Calculated properties

- CsCuO2 (Cmcm, orthorhombic): DFT-r2SCAN volume per atom 22 Å3/atom; vs lab value: volume = 21.59 Å³/atom (diffraction)
- MnFe5O8 (C2/m, monoclinic): r2SCAN+U density 5.05 g/cc, formation energy ΔEcp relative to the most competing phases 14 meV per atom
- CaTh2I6 (C2/m): r2SCAN+rVV10 total magnetic moment per atom 0.0 μB/atom
- K5Th2F13 (Amm2, orthorhombic), gap: HSE06, wavelength: 589, thickness: 500: r2SCAN with independent particles and HSE06's gap, where absorption reaches 1 per μm photon energy at α = 1 × 10⁴ cm⁻¹ 7.96 eV
- BiPd4Te3 (P-6m2): DFT-r2SCAN total magnetic moment per atom 0.0 μB/atom
- LiGdTl (P63/mmc, hexagonal): DFT-PBE total magnetic moment per atom 2.5 μB/atom
- tetragonal MnFeAs: DFT-r2SCAN volume per atom 15 Å3/atom; vs lab value: volume = 14.00 Å³/atom (diffraction)
- Cs4Ge5Si4 (I4mm, tetragonal): DFT-r2SCAN volume per atom 36 Å3/atom
- HgAu2Se2 (C2/c, monoclinic): r2SCAN+rVV10 volume per atom 26 Å3/atom
- Na2CoO3 (Cmc21, orthorhombic): DFT-r2SCAN enthalpy of formation -1.5 eV/atom
- MnPt (Imma): DFT-r2SCAN total magnetic moment per atom 0.0 μB/atom
- Hf5Sn3C (P63/mcm, hexagonal): DFT-r2SCAN total magnetic moment per atom 0.0 μB/atom